{"formula": "BiScAl2O6", "sg": "R3, no. 146", "xc": "PBE0", "theoretical maximum gap around the Fermi energy [eV]": 4.920, "theoretical energy gap between occupied and unoccupied states [eV]": 4.920}
{"formula": "6H-SiC", "case": "Sb substituting for Si (site 1 of 3), 5.56% Sb doping", "xc": "SCAN", "remark": "doubtful", "theoretical maximum gap around the Fermi energy [eV]": 2.159, "experiment": "undoped SiC (6H, P63mc): band gap 3.03 eV"}
{"formula": "ordered Sn0.2Si0.8C", "sg": "R3m, no. 160", "case": "neutral antisite Sn on the Si sublattice (site 1 of 4), periodic cell with 40 atoms", "xc": "r2SCAN meta-GGA", "theoretical maximum gap around the Fermi energy [eV]": 1.082, "theoretical energy gap between occupied and unoccupied states [eV]": 1.082}
{"formula": "rutile SnO2", "sg": "P42/mnm", "case": "neutral O vacancy, under +2% of biaxial strain in the (001) plane, 24-atom cell", "xc": "HSE06@PBE", "theoretical maximum gap around the Fermi energy [eV]": 1.741, "theoretical energy gap between occupied and unoccupied states [eV]": 1.741, "experiment": "undoped SnO2 (P42/mnm): band gap 3.6 eV (300 K, optical)"}
{"formula": "Pb4CdSnTe6", "sg": "P-3m1, no. 164", "xc": "PBE0", "theoretical maximum gap around the Fermi energy [eV]": 1.489, "theoretical energy gap between occupied and unoccupied states [eV]": 1.489}
{"formula": "cubic BaSnO3", "sg": "Pm-3m", "case": "K substituting for Ba, 1 in 7", "xc": "GGA-PBE", "theoretical maximum gap around the Fermi energy [eV]": 0.574, "theoretical energy gap between occupied and unoccupied states [eV]": 0.000, "experiment": "undoped BaSnO3 (perovskite, Pm-3m): band gap 3.1 eV"}
{"formula": "Na4SeSO8", "sg": "F222, no. 22", "case": "neutral Na self-interstitial, periodic cell with 28 atoms", "xc": "r2SCAN meta-GGA", "theoretical maximum gap around the Fermi energy [eV]": 1.789, "theoretical energy gap between occupied and unoccupied states [eV]": 1.354}
{"formula": "Ge2SiN4", "sg": "R3m, no. 160", "case": "neutral vacant Si site (4-fold site), periodic cell with 28 atoms", "xc": "HSEsol", "theoretical maximum gap around the Fermi energy [eV]": 2.146, "theoretical energy gap between occupied and unoccupied states [eV]": 0.000}
{"formula": "Mg2CdZnO4", "sg": "P4/mmm", "case": "neutral Cd-on-Zn antisite, 32-atom cell", "xc": "HSE03", "theoretical maximum gap around the Fermi energy [eV]": 1.712, "theoretical energy gap between occupied and unoccupied states [eV]": 1.712}
{"formula": "ordered InGa0.5Al0.5O3", "sg": "P-6m2, no. 187", "case": "neutral antisite Ga on the In sublattice, periodic cell with 30 atoms", "xc": "GGA-PBE", "theoretical maximum gap around the Fermi energy [eV]": 1.796, "theoretical energy gap between occupied and unoccupied states [eV]": 1.796}
{"formula": "CdBe3S3Se", "sg": "P3m1", "case": "neutral Be interstitial, 32-atom cell", "xc": "HSE06@PBE", "theoretical maximum gap around the Fermi energy [eV]": 1.526, "theoretical energy gap between occupied and unoccupied states [eV]": 1.029}
{"formula": "SrTiO3", "sg": "R3m", "case": "Bi substituting for Ti, 1 in 7", "xc": "revPBE", "theoretical maximum gap around the Fermi energy [eV]": 1.416, "theoretical energy gap between occupied and unoccupied states [eV]": 0.244, "experiment": "undoped SrTiO3 (Pm-3m): band gap 3.2 eV (bulk)"}